First-principles data

mTASK predicts that IKNiO<sub>6</sub> in P312, No. 149 has a theoretical band gap of 2.08 eV. CAM-B3LYP gives Pb<sub>7</sub>S<sub>6</sub>Se<sub>2</sub>Sn in C2/m, No. 12 a theoretical band gap of 3.01 eV. r²SCAN+rVV10 gives C2H6Zn in P21/c (at 2 GPa) a theoretical band gap of 4.61 eV. HSE06@PBE gives Ca<sub>2</sub>S<sub>6</sub>SnZr in P2<sub>1</sub>/c, No. 14 a theoretical band gap of 1.58 eV. GW (G₀W₀@PBE) gives hafnium silicate in F-43m, No. 216 a theoretical band gap of 7.06 eV. Experiment gives HfSiO4 (amorphous) a band gap of 6.0 eV. optB88-vdW gives CSe2 in P-3m1 a theoretical band gap of 0.00 eV. LDA+U predicts that Cr<sub>2</sub>GaNaO<sub>8</sub> in C2/m, No. 12 has a theoretical band gap of 2.35 eV. r2SCAN gives La3Li2Ga2 in C2/m a theoretical band gap of 0.00 eV. HSE06 predicts that MnCo3Pt2Ni2 in P-4m2 has a theoretical band gap of 0.00 eV. r²SCAN+rVV10 gives SSb<sub>2</sub>Te<sub>2</sub> in P2/m, No. 10 (+2% strain applied along the [010] axis) (remark: doubtful: the gap is so narrow that the bands may be crossed or inverted) a theoretical band gap of 0.10 eV. HSE06 predicts that open-framework Si (Si24) in Cmcm has a theoretical band gap of 1.06 eV. Experimentally, it has a band gap of 1.3 eV (orthorhombic o-Si24 (CAS zeolite type), quasidirect, approximate). r²SCAN+rVV10 gives Pb<sub>4</sub>Se<sub>2</sub>SnTe<sub>3</sub> in I4mm, No. 107 a theoretical band gap of 0.22 eV. optB88-vdW gives AlGaOSc<sub>6</sub> in P4/nmm, No. 129 a theoretical band gap of 0.00 eV. HSE06 gives Pb<sub>3</sub>STe<sub>4</sub>Zn<sub>2</sub> in R3m, No. 160 (external pressure of 1.5 GPa) a theoretical band gap of 0.30 eV. HSE06+D3 predicts that FGaS in Amm2, No. 38 has a theoretical band gap of 3.42 eV. HSE06 predicts that SrRu2Sn2 in I4/mmm has a theoretical band gap of 0.00 eV. B3LYP gives AlFeH<sub>6</sub>Na in P312, No. 149 a theoretical band gap of 3.51 eV. LDA predicts that Nb3Cr3Ge2 in R32 has a theoretical band gap of 0.00 eV. LDA gives Mo<sub>3</sub>ReSSe<sub>7</sub> in P3m1, No. 156 a theoretical band gap of 0.00 eV. LMBJ predicts that C10H4N2S2 in P-1 (+1% biaxial strain in the (010) plane) has a theoretical band gap of 2.25 eV. HSEsol predicts that BePb<sub>5</sub>S<sub>4</sub>Te<sub>2</sub> in P3m1, No. 156 has a theoretical band gap of 1.10 eV. HSE06 gives SnTe<sub>4</sub>Y<sub>2</sub> in Cm, No. 8 a theoretical band gap of 1.12 eV. HSE06 predicts that CdH<sub>6</sub>Pb<sub>2</sub> in I4/mmm, No. 139 has a theoretical band gap of 0.00 eV. HSE06 gives Cd<sub>2</sub>GaLiTe<sub>4</sub> in I-42m, No. 121 a theoretical band gap of 2.17 eV. PBEsol gives Co2Ag2Rh3 in Cm a theoretical band gap of 0.00 eV. WC gives H<sub>6</sub>MgSr<sub>2</sub> in P-3m1, No. 164 a theoretical band gap of 2.54 eV. evGW0@PBEsol gives C18H10Cl2O2S2 in P-1 a theoretical band gap of 3.11 eV. Experiment gives C18H10Cl2O2S2 (P-1) an optical gap of 2.08 eV (295 K, optical spectroscopy). HSE06 predicts that AgMgSe<sub>4</sub>Zn<sub>2</sub> in C2, No. 5 has a theoretical band gap of 0.00 eV. sX-LDA predicts that Pb<sub>6</sub>SSe<sub>4</sub>Te in P3m1, No. 156 has a theoretical band gap of 0.62 eV. r²SCAN+rVV10 gives MoO3-II in P21/m (+3% uniaxial strain along [100]) a theoretical band gap of 2.78 eV. Experimentally, unstrained MoO3 (Pnma) has a band gap of 2.9 eV (crystalline). HSE06 gives Fe<sub>3</sub>NiO<sub>6</sub> in Cmmm, No. 65 (-4.5% strain applied along the [001] axis) a theoretical band gap of 0.00 eV. r2SCAN gives ordered In<sub>0.5</sub>Al<sub>1.5</sub>NAs in Cm, No. 8 (external pressure of 6 GPa) a theoretical band gap of 0.00 eV.